Formula  Space group  System  measured  Method  Remark  Result
ZrMn4Al8  I4/mmm  at 2 GPa  -  r²SCAN  -  a-axis lattice constant 8.603 Å; c-axis lattice parameter 4.820 Å; ρ_calc 4.904 g/cc; mean NN distance 2.528 Å; minimum first-shell distance around Zr 2.937 Å; longest Zr–neighbour distance in the first coordination sphere 3.272 Å
ZnCdAl  P4mm  -  -  PBEsol  -  a-axis lattice constant 2.912 Å; c-axis lattice parameter 6.398 Å; ρ_calc 6.269 g/cc; mean NN distance 2.676 Å; minimum first-shell distance around Zn 2.701 Å; longest Zn–neighbour distance in the first coordination sphere 2.912 Å
Dy2CoGeSi3  Cmcm  -  -  PBE  -  a-axis lattice constant 3.861 Å; unit-cell parameter b 35.81 Å; c-axis lattice parameter 3.819 Å
NdIr3B2  P6/mmm  -  -  PBEsol  -  a-axis lattice constant 5.627 Å; c-axis lattice parameter 2.909 Å; ρ_calc 15.46 g/cc; mean NN distance 2.302 Å; minimum first-shell distance around B 2.180 Å; longest B–neighbour distance in the first coordination sphere 2.180 Å
HfTi3O8  Immm  +1.2% biaxial strain in the (001) plane  -  r²SCAN  -  a-axis lattice constant 6.127 Å; unit-cell parameter b 6.639 Å; c-axis lattice parameter 6.583 Å; ρ_calc 5.582 g/cc; mean NN distance 1.977 Å; minimum first-shell distance around Ti 1.966 Å
Co1 Pd3 Pt4 Si8  Pm, No. 6  +3.6% [100] uniaxial strain  -  r²SCAN  -  a-axis lattice constant 5.719 Å; unit-cell parameter b 3.449 Å; c-axis lattice parameter 11.92 Å; ρ_calc 9.765 g/cc; mean NN distance 2.391 Å; minimum first-shell distance around Si 2.303 Å
Co1 Mn1 Ni2  Pmmm, No. 47  -1.6% isotropic strain within the (001) plane  -  PBEsol  not the ground state  a-axis lattice constant 2.430 Å; unit-cell parameter b 3.481 Å; c-axis lattice parameter 4.985 Å; ρ_calc 9.105 g/cc; mean NN distance 2.430 Å; longest Ni–neighbour distance in the first coordination sphere 2.543 Å
Ba1 O6 Pb1 Zr2  Pmm2, No. 25  -  -  PBEsol  -  a-axis lattice constant 4.149 Å; unit-cell parameter b 5.882 Å; c-axis lattice parameter 5.931 Å; ρ_calc 7.146 g/cc; mean NN distance 2.161 Å; minimum first-shell distance around Zr 2.003 Å
ordered PbSe0.2Te0.8  R-3m, No. 166  -  -  PBEsol  -  a-axis lattice constant 4.508 Å; c-axis lattice parameter 55.17 Å; ρ_calc 8.340 g/cc; mean NN distance 3.172 Å; minimum first-shell distance around Pb 3.080 Å; longest Pb–neighbour distance in the first coordination sphere 3.220 Å
Mo1 Re1 S8 W2  P-6m2, No. 187  -  -  PBE+D3(BJ)  -  a-axis lattice constant 3.150 Å; c-axis lattice parameter 24.09 Å; ρ_calc 7.269 g/cc; mean NN distance 2.403 Å; minimum first-shell distance around W 2.407 Å; longest W–neighbour distance in the first coordination sphere 2.408 Å
Ga3P2As  P3m1  +0.8% biaxial strain in the (0001) plane  -  PBEsol  -  a-axis lattice constant 3.928 Å; c-axis lattice parameter 9.509 Å; ρ_calc 4.523 g/cc; mean NN distance 2.373 Å; minimum first-shell distance around P 2.353 Å; longest P–neighbour distance in the first coordination sphere 2.389 Å
C14 TiFe2  -  +2% isotropic strain within the (11-20) plane  unstrained TiFe2 (MgZn2 type, P63/mmc): a = 4.779, c = 7.76 Å  PBEsol  -  a-axis lattice constant 4.684 Å; c-axis lattice parameter 7.779 Å; ρ_calc 7.310 g/cc; mean NN distance 2.415 Å; minimum first-shell distance around Ti 2.689 Å; longest Ti–neighbour distance in the first coordination sphere 2.901 Å
C6 Si5 Sn1  R3, No. 146  -  -  PBE  -  a-axis lattice constant 5.504 Å; c-axis lattice parameter 15.64 Å; ρ_calc 4.021 g/cc; mean NN distance 1.918 Å; minimum first-shell distance around Si 1.874 Å; longest Si–neighbour distance in the first coordination sphere 1.980 Å
Ga7P4Sb3  Cm  -  -  PBE  -  a-axis lattice constant 13.62 Å; unit-cell parameter b 4.109 Å; c-axis lattice parameter 12.26 Å; ρ_calc 4.752 g/cc; mean NN distance 2.445 Å; β (conventional cell) 95.78 degrees
Nb1 S4 W1  -  2D sheet  -  PBEsol  -  a-axis lattice constant 3.233 Å; unit-cell parameter b 5.615 Å; mean NN distance 2.411 Å; thickness between the outermost atoms 3.126 Å
Al2 B4 N3 P3  Cm, No. 8  -3% isotropic strain within the (001) plane  -  PBE+D3(BJ)  -  a-axis lattice constant 13.60 Å; unit-cell parameter b 2.787 Å; c-axis lattice parameter 8.666 Å; ρ_calc 2.665 g/cc; mean NN distance 1.630 Å; minimum first-shell distance around P 1.752 Å
K1 Nb2 O8 V1  Pmmn, No. 59  -  -  PBE+U  -  a-axis lattice constant 3.767 Å; unit-cell parameter b 9.112 Å; c-axis lattice parameter 10.94 Å
In1 N8 Sc6 Y1  C2/m, No. 12  +1.6% [001] uniaxial strain  -  PBE  -  a-axis lattice constant 10.29 Å; unit-cell parameter b 4.593 Å; c-axis lattice parameter 9.306 Å; ρ_calc 4.959 g/cc; mean NN distance 2.255 Å; minimum first-shell distance around N 2.211 Å
Pb3 S1 Te2  I4/mmm, No. 139  I4mm configuration  -  PBEsol  -  a-axis lattice constant 4.454 Å; c-axis lattice parameter 18.73 Å; ρ_calc 8.127 g/cc; mean NN distance 3.034 Å
Co1 Mg1 O10 Zn8  P3m1, No. 156  -  -  PBE+U  -  a-axis lattice constant 3.288 Å; c-axis lattice parameter 26.42 Å
D023 hafnium trialuminide  -  -  a = 3.988, c = 17.157 Å (diffraction), density = 6.31 g/cm³ (X-ray)  PBEsol  -  a-axis lattice constant 3.968 Å; c-axis lattice parameter 17.05 Å; ρ_calc 6.420 g/cc; mean NN distance 2.806 Å
Br1 Pb2 Sb1  P3m1, No. 156  -  -  r²SCAN  -  a-axis lattice constant 4.539 Å; c-axis lattice parameter 8.684 Å; ρ_calc 6.603 g/cc; mean NN distance 3.097 Å; minimum first-shell distance around Br 3.134 Å; longest Br–neighbour distance in the first coordination sphere 3.525 Å
CuPt-ordered Ga0.5Al0.5As  -  +3% [0001] uniaxial strain  -  PBE  -  a-axis lattice constant 4.047 Å; c-axis lattice parameter 20.51 Å; ρ_calc 4.221 g/cc; mean NN distance 2.497 Å; minimum first-shell distance around As 2.492 Å; longest As–neighbour distance in the first coordination sphere 2.545 Å
ordered Mg0.5Zn0.5S0.75Se0.25  P3m1, No. 156  -  -  PBE  -  a-axis lattice constant 3.992 Å; c-axis lattice parameter 13.02 Å; ρ_calc 3.276 g/cc; mean NN distance 2.419 Å
SrGaSi2  P4/mmm  at 0.5 GPa  -  r²SCAN  -  a-axis lattice constant 4.404 Å; ρ_calc 4.249 g/cc; mean NN distance 3.078 Å; ⟨d⟩ from the Ga site to its 12 NNs 3.090 Å
MoPt2-type VPt2  -  -1.2% isotropic strain within the (100) plane  VPt2 (Immm): a = 2.724 Å (X-ray powder diffraction, on the paper's own axes)  r²SCAN  -  a-axis lattice constant 2.749 Å; unit-cell parameter b 3.748 Å; c-axis lattice parameter 8.282 Å; ρ_calc 17.17 g/cc; mean NN distance 2.669 Å; minimum first-shell distance around V 2.679 Å
Mg1 O4 V2  I4_1/amd, No. 141  +1% isotropic strain within the (001) plane  unstrained Mg1 O4 V2 (magnesiocoulsonite, spinel, Fd-3m): density = 4.31 g/cm³ (natural mineral)  PBEsol  -  a-axis lattice constant 5.906 Å; c-axis lattice parameter 8.326 Å; ρ_calc 4.350 g/cc; mean NN distance 1.962 Å; minimum first-shell distance around V 2.003 Å; longest V–neighbour distance in the first coordination sphere 2.020 Å
B2 Eu2 Mo1  Pnma, No. 62  -  -  PBE+U  -  a-axis lattice constant 7.217 Å; unit-cell parameter b 5.672 Å; c-axis lattice parameter 10.95 Å
Pt3 S1 Se5  P3m1, No. 156  -1.5% [11-20] uniaxial strain  -  PBE+D3(BJ)  -  a-axis lattice constant 3.740 Å; c-axis lattice parameter 14.45 Å; ρ_calc 9.703 g/cc; mean NN distance 2.494 Å; minimum first-shell distance around Se 2.501 Å; longest Se–neighbour distance in the first coordination sphere 2.523 Å
InGa2AlSb4  Pmm2  -2.4% biaxial strain in the (001) plane  -  r²SCAN  -  a-axis lattice constant 4.310 Å; unit-cell parameter b 4.314 Å; c-axis lattice parameter 12.78 Å; ρ_calc 5.370 g/cc; mean NN distance 2.665 Å; minimum first-shell distance around Ga 2.643 Å
tungstic oxide  Imma, No. 74  -  WO3 (P21/c): density = 7.16 g/cm³ (specific gravity)  PBEsol  -  a-axis lattice constant 5.386 Å; unit-cell parameter b 7.537 Å; c-axis lattice parameter 5.329 Å; ρ_calc 7.118 g/cc; mean NN distance 1.905 Å
InGa3N4  Amm2  -0.5% biaxial strain in the (010) plane  -  PBE  -  a-axis lattice constant 3.285 Å; unit-cell parameter b 6.641 Å; c-axis lattice parameter 9.334 Å; ρ_calc 6.198 g/cc; mean NN distance 1.987 Å; minimum first-shell distance around N 1.938 Å